Calculated properties

## Ba₂CuNiO₄ (C2/m, No. 12), biaxially strained by -3% in the (001) plane
PBEsol+SOC results
net magnetic moment μ: 0.12 μB/atom

## MoF₂Cl₂ (P2/c, No. 13), external pressure of 4.5 GPa
DFT-PBEsol results
max. atomic spin moment ms: 0.362 μ_B

## B2 YIn (Pm-3m)
BLYP results
calculated electronic band gap: 0.00 eV

## Al2AsSb (Pmn21), at 1.5 GPa
DSH results
calculated electronic band gap: 1.41 eV

## Ag₃PS₄ (Pmn2₁, No. 31), biaxially strained by +0.5% in the (001) plane
DFT (LDA) results
volume per atom: 19.9 Å3/atom
expt.: unstrained Ag3PS4 (Pmn21): volume = 21.32 Å³/atom (diffraction)

## Cd₂SeS (P3m1, No. 156)
DFT-PBEsol results
volume per atom: 26.4 Å3/atom

## Ta₃ZrC₄ (Pmmm, No. 47)
DFT-r2SCAN results
volume per atom: 11.5 Å3/atom

## CsLiGeF6 (P312)
HISS results
remark: doubtful
harmonic average of the effective mass of holes over crystal directions: 2.192 m0